DFT results

Q: What does SevenNet-l3i5 (machine-learned potential) give for ordered In1.5Al0.5O3 (R3) (-1.6% equibiaxial strain in (0001))?
A: The volume is 12 Å³ per atom.

Task: estimate the DFT-LDA result for BaTaO3 (Pm-3m) (-2% biaxial strain in the (111) plane).
Answer: volume 13 Å³ per atom

Q: What does PET-OMat-S (machine-learned potential) give for KTlTeCl6 (P42/mmc) (under 1.5 GPa)?
A: The volume is 28 Å³ per atom.

Q: What does PET-OMat-S (machine-learned potential) give for GeSiN2O (Cc) (under 6 GPa)?
A: The volume is 12 Å³ per atom.

Task: estimate the SevenNet-l3i5 (machine-learned potential) result for SrSc2TiO6 (R32).
Answer: volume 13 Å³ per atom

In the lab, unstrained InGaO3 (P63/mmc) shows a volume of 11.42 Å³/atom (diffraction).
Task: estimate the DFT (PBEsol) result for InGaO3 (indium gallium oxide) (R-3) (+0.8% equibiaxial strain in (0001)).
Answer: volume 11 Å³ per atom

Task: estimate the DFT-LDA result for Hf2ZrSiO8 (Cm).
Answer: volume 12 Å³ per atom

Task: estimate the DFT (PBEsol) result for SnAl6 (C2/m).
Answer: volume 18 Å³ per atom

Measurements on Al (Fm-3m) find a volume of 16.41 Å³/atom (diffraction).
Task: estimate the SCAN result for face-centered cubic aluminum.
Answer: volume 16 Å³ per atom

Task: estimate the revPBE+D3(BJ) result for ordered Ga0.4Al0.6As (I-4m2).
Answer: volume 22 Å³ per atom

Task: estimate the PET-OMat-S (machine-learned potential) result for cubic lithium bismuthide (Fm-3m) (uniaxially strained by -0.75% along [111]).
Answer: volume 19 Å³ per atom

Task: estimate the r²SCAN+D3(BJ) result for NbW3S8 (niobium tungsten sulfide) (Cm) (uniaxially strained by -1% along [010]).
Answer: volume 18 Å³ per atom

Q: What does PET-MAD-S 1.6 (machine-learned potential) give for Hf2Ni3Si4 (hafnium nickel silicide) (Cmce)?
A: The volume is 13 Å³ per atom.

Q: What does PET-OMat-S (machine-learned potential) give for AgAu2Sb (silver gold antimonide) (R-3m) (under 4.5 GPa)?
A: The volume is 19 Å³ per atom.

Task: estimate the DFT (PBE) result for Ru2CTe (Pmn21) (-1.6% equibiaxial strain in (001)).
Answer: volume 15 Å³ per atom

Q: What does PET-OMAD-S (machine-learned potential) give for In2AlP3 (indium aluminum phosphide) (P-3m1) (P3m1-ordered, unlike-pair fraction 17%)?
A: The volume is 19 Å³ per atom.

Q: What does DFT (PBE) give for Ba2ZrNbO6 (barium zirconium niobium oxide) (P4/mmm)?
A: The volume is 15 Å³ per atom.

Q: What does DFT (PBEsol) give for Sr2HfNbO6 (strontium hafnium niobium oxide) (I4/m) (-1.5% equibiaxial strain in (100))?
A: The volume is 13 Å³ per atom.

Q: What does PBE+D3(BJ) give for Re4S3Se4Te (Cm)?
A: The volume is 19 Å³ per atom.

Task: estimate the rev-vdW-DF2 result for Cu2ClI (Amm2).
Answer: volume 21 Å³ per atom

Task: estimate the PBE+D4 result for InAl2Sb2As (P3m1).
Answer: volume 29 Å³ per atom

Q: What does DFT (PBEsol) give for Mo3Al8 intermetallic (C2/m) (uniaxially strained by -2% along [010])?
A: The volume is 15 Å³ per atom.

Experiment gives unstrained CuCrO2 (R-3m) a volume of 10.91 Å³/atom (diffraction).
Task: estimate the DFT (PBEsol) result for cuprous chromite (CuCrO2) (C2/m) (uniaxially strained by +0.8% along [001]).
Answer: volume 10 Å³ per atom

Task: estimate the DFT-LDA result for PdBrCl (Cc).
Answer: volume 22 Å³ per atom

Task: estimate the DFT (PBE) result for PdNi2ZnSb4 (palladium nickel zinc antimonide) (P2/m).
Answer: volume 20 Å³ per atom

Task: estimate the MACE-MPA-0 (machine-learned potential) result for YHfRu2 intermetallic (P4/mmm) (-2.4% equibiaxial strain in (001)).
Answer: volume 18 Å³ per atom

When Rb (Im-3m) is measured, the volume is 87.10 Å³/atom (5 K, diffraction).
Task: estimate the r2SCAN meta-GGA result for rubidium (Rb) (Im-3m).
Answer: volume 95 Å³ per atom

Task: estimate the optB86b-vdW result for Pb3Ge7C2 (Cm).
Answer: volume 23 Å³ per atom

Q: What does r2SCAN meta-GGA give for BiYO2Te (I4mm)?
A: The volume is 20 Å³ per atom.

Task: estimate the DFT (PBEsol) result for Sn2TaNb3Ge4Sb2 (I4mm).
Answer: volume 19 Å³ per atom

Task: estimate the DFT (PBE) result for NiCo5Pd2 (P3m1) (+3% biaxial strain in the (0001) plane).
Answer: volume 13 Å³ per atom

Q: What does DFT (PBE) give for Ga3AsSb2 (I-4m2)?
A: The volume is 28 Å³ per atom.